{"formula": "4H-ZnS", "sg": "P63mc", "xc": "GLLB-SC", "electron band mass [m0]": 0.21, "measured": "ZnS (phase not stated): electron mass = 0.28 m_e (300 K)"}
{"formula": "NaNCO", "sg": "R3m, #160", "case": "under 5 GPa pressure", "xc": "DFT-LDA", "electron band mass [m0]": 0.58}
{"formula": "tetragonal PTO", "xc": "r2SCAN meta-GGA", "remark": "doubtful", "electron band mass [m0]": 0.92}
{"formula": "antifluorite rubidium selenide", "case": "biaxial ε∥ = -0.75%, (001) plane", "xc": "DFT-LDA", "electron band mass [m0]": 0.30}
{"formula": "wurtzite BeO", "sg": "P63mc", "case": "at 3 GPa", "xc": "WC", "electron band mass [m0]": 0.55}
{"formula": "InAlO3", "sg": "R3m", "case": "+2.4% biaxial strain in the (0001) plane", "xc": "PW91", "electron band mass [m0]": 0.23}
{"formula": "6H-SiC", "sg": "P63mc", "case": "+3% uniaxial strain along [0001], other dimensions held", "xc": "DFT (PBE)", "electron band mass [m0]": 0.67, "measured": "unstrained SiC (6H, P63mc): electron mass = 0.61 m_e"}
{"formula": "copper(I) oxide (Cu₂O)", "sg": "Pn3̄m, #224", "case": "under 8 GPa pressure", "xc": "DFT (PBEsol)", "electron band mass [m0]": 0.97, "measured": "Cu2O (Pn-3m) at ambient pressure: electron mass = 0.96 m_e"}
{"formula": "vacancy-ordered double perovskite cesium tin(IV) chloride", "case": "biaxial ε∥ = -0.5%, (001) plane", "xc": "AM05", "electron band mass [m0]": 0.66}
{"formula": "ZnTe", "sg": "F-43m", "case": "+3% uniaxial strain along [111]", "xc": "DFT (PBEsol)", "electron band mass [m0]": 0.08, "measured": "unstrained ZnTe (F-43m): electron mass = 0.13 m_e"}
{"formula": "rock salt lead selenide", "sg": "Fm3̄m, #225", "case": "biaxial ε∥ = +0.75%, (001) plane", "xc": "r2SCAN meta-GGA", "electron band mass [m0]": 0.15, "measured": "unstrained PbSe (Fm-3m): electron mass = 0.07 m_e (300 K)"}
{"formula": "magnesium cyanamide (MgCN₂)", "sg": "R3̄m, #166", "xc": "DFT (PBE)", "electron band mass [m0]": 0.94}
{"formula": "MgZnSe₂", "sg": "P3m1, #156", "xc": "WC", "electron band mass [m0]": 0.13}
{"formula": "GaAlP₂", "sg": "P3m1, #156", "xc": "LDA (VWN)", "electron band mass [m0]": 0.28}
{"formula": "wurtzite GeC", "sg": "P63mc", "case": "at 3 GPa", "xc": "GFN1-xTB (tight binding)", "electron band mass [m0]": 0.36}
{"formula": "delafossite YCuO2", "sg": "R-3m", "xc": "PBE+U", "electron band mass [m0]": 0.66}
{"formula": "rock-salt KBr", "sg": "Fm-3m", "xc": "DFT (PBEsol)", "electron band mass [m0]": 0.37, "measured": "electron mass = 0.7 m_e (polaron, cyclotron resonance)"}
{"formula": "CuAu-ordered GaAlN₂", "sg": "P4̄m2, #115", "case": "biaxial ε∥ = +2.4%, (001) plane", "xc": "DFT-LDA", "electron band mass [m0]": 0.28}
{"formula": "BPSe₄", "sg": "I4̄, #82", "xc": "DFT (PBEsol)", "electron band mass [m0]": 0.84}
{"formula": "rock salt cesium fluoride", "sg": "Fm3̄m, #225", "case": "-3% biaxial strain in (001), no Poisson relaxation", "xc": "r2SCAN meta-GGA", "electron band mass [m0]": 0.57}
{"formula": "AgAuS", "sg": "Cmcm, #63", "xc": "DFT (PBEsol)", "electron band mass [m0]": 0.11}
{"formula": "ilmenite-type magnesium metagermanate", "sg": "R3̄, #148", "case": "under 8 GPa pressure", "xc": "DFT-LDA", "electron band mass [m0]": 0.37}
{"formula": "Cu₃La₂AlO₆", "sg": "C2/m, #12", "xc": "PBE+U", "electron band mass [m0]": 0.80}
{"formula": "MgZnO₂", "sg": "P3m1, #156", "case": "+4.5% strain along [0001], no Poisson relaxation", "xc": "r2SCAN meta-GGA", "electron band mass [m0]": 0.28}
{"formula": "scheelite-type barium molybdate", "case": "under 12 GPa pressure", "xc": "DFT-LDA", "electron band mass [m0]": 1.64}
{"formula": "YAlN2", "sg": "P4/nmm", "xc": "SCAN", "remark": "doubtful", "electron band mass [m0]": 0.28}
{"formula": "cubic sodium antimonide", "xc": "MS2", "remark": "doubtful", "electron band mass [m0]": 0.10}
{"formula": "β-cristobalite silica", "sg": "I4̄2d, #122", "case": "ε_[001] = +2%, uniaxial", "xc": "DFT (PBEsol)", "electron band mass [m0]": 0.55, "measured": "SiO2 (amorphous): electron mass = 0.5 m_e (film, tunnelling effective mass, thermally grown thin oxide, Fowler-Nordheim tunnelling)"}
{"formula": "sphalerite-type cadmium telluride", "case": "-3% strain along [111], no Poisson relaxation", "xc": "DFT (PBE)", "electron band mass [m0]": 0.07, "measured": "unstrained CdTe (F-43m): electron mass = 0.093 m_e (conduction band edge)"}
{"formula": "InGa2AlAs4", "sg": "P-4m2", "case": "on the lattice of InGa2AlP4", "xc": "DFT-LDA", "electron band mass [m0]": 0.29}
{"formula": "HgF2", "sg": "Fm-3m", "case": "at 1.5 GPa", "xc": "DFT (PBEsol)", "electron band mass [m0]": 0.26}
{"formula": "AlBN₂", "sg": "R3m, #160", "case": "biaxial ε∥ = +1.5%, (0001) plane", "xc": "MS2", "electron band mass [m0]": 0.40}